{"formula": "wurtzite tin monocarbide", "xc": "LDA", "remark": "doubtful: it includes the strain energy of another functional's geometry", "ΔHf [eV/atom]": 0.8}
{"formula": "cubic cadmium lithium germanide Cd₂LiGe", "sg": "F4̄3m, cubic", "xc": "PBE", "min. optical phonon freq. at Γ (imag. as negative) [cm⁻¹]": 90.77}
{"formula": "tetragonal ordered Zr₀.₅Ti₀.₅O₂", "sg": "I4̄m2, tetragonal", "case": "under biaxial strain of -0.8% in the (001) plane", "xc": "PBEsol", "V/N [Å³ per atom]": 13}
{"formula": "orthorhombic iron cobalt boride FeCoB₂", "sg": "Amm2, orthorhombic", "xc": "LDA", "magnetization M [Bohr magnetons per atom]": 0.0}
{"formula": "cubic aluminium nitride", "sg": "F4̄3m, cubic", "xc": "MEAM (force field)", "K0 [GPa]": 239, "measured": "AlN (P63mc): bulk modulus = 201 GPa (ceramic, hot pressed, 1% porosity)"}
{"formula": "trigonal magnesium beryllium phosphide MgBe₂P₂", "sg": "P3̄m1, trigonal", "xc": "PBEsol", "V/N [Å³ per atom]": 14}
{"formula": "rock-salt ScN", "sg": "Fm-3m", "xc": "r2SCAN", "V/N [Å³ per atom]": 11, "measured": "volume = 11.46 Å³/atom (diffraction)"}
{"formula": "tetragonal C1 Pb3", "sg": "P4̄m2, tetragonal", "xc": "PBE", "electronic density of states near the Fermi level (within about 0.2 eV) [states/eV per atom]": 0.552}
{"formula": "monoclinic ordered CGe₀.₅Si₀.₅", "sg": "C2/m, monoclinic", "case": "P = 6 GPa", "xc": "PBE", "V/N [Å³ per atom]": 11}
{"formula": "orthorhombic Hf2 N4 Si1", "sg": "Imma, orthorhombic", "xc": "PET-OMat-S (machine-learned potential)", "remark": "without LO-TO splitting", "maximum zone-center phonon frequency (no LO-TO splitting) [cm⁻¹]": 850}
{"formula": "trigonal barium zirconium niobium oxide Ba₃ZrNb₂O₉", "sg": "P3̄m1, trigonal", "xc": "PBE", "calculated energy gap [eV]": 0.0}
{"formula": "monoclinic hafnium niobium chromium nitride Hf₃Nb₃CrN₇", "sg": "Cm, monoclinic", "case": "under biaxial strain of +0.75% in the (010) plane", "xc": "LDA", "a-axis length [Å]": 10.31, "b-axis lattice constant [Å]": 3.100, "lattice constant c [Å]": 9.325, "density [g/cm3]": 10.78, "average nearest-neighbor distance [Å]": 2.116, "minimum first-shell coordination distance d_min of Cr [Å]": 1.976}